HgZn3Si12P3 (space group P-31m) by r²SCAN+rVV10 → density 3.35 g/cm³, energy above competing phases 72 meV/atom, cohesive energy 3.96 eV/atom
AlSi4C4N (space group Cmc21) by HSE06 → calculated least direct gap 3.95 eV
AgTeO3 (space group R-3) by r2SCAN → shear modulus 55 GPa, Young's modulus 147 GPa
titanium germanide Ti5Ge4 (space group Pnma), (1 0 1) surface plane by r2SCAN → work function 4.20 eV
Ba2HfO4 (space group I4/mmm), N on O's site by r²SCAN, against HSE06's band edges → defect's donor level, below the conduction-band bottom 3.56 eV, defect's acceptor level, above the valence-band top 1.96 eV, depth of N's deepest level 1.96 eV
CaTh(PO4)2 (space group P21), ion: Mn2+, site: Ca by a hybrid's calculation of manganese's light (HSE06 ΔSCF on r²SCAN+U's structure, scaled to measurement) → energy of Mn²⁺'s emission 2.28 eV
thorium molybdenum selenide ThMo6Se8 (space group R-3) by r2SCAN → shear modulus 50 GPa, Young's modulus 126 GPa
rubidium scandium hafnium nitride RbSc3Hf2N6 (space group P-3m1) by r2SCAN → net moment 0.00 μB/atom
cadmium beryllium telluride Cd2Be5Te7 (space group I-4m2), (1 0 1) surface plane by r²SCAN+rVV10 (remark: perhaps lowered by a distortion) → surface energy 0.51 J/m2
CsTlI4 (space group P21/c) by r²SCAN+rVV10 → bulk modulus 11 GPa
Ta21Se4S5 (space group C2/m) by r²SCAN+rVV10 → volume 17.7 Å³/atom
titanium tantalum oxide TiTa2O7 (space group P-1), (0 0 1) surface plane by r2SCAN → surface energy 0.65 J/m2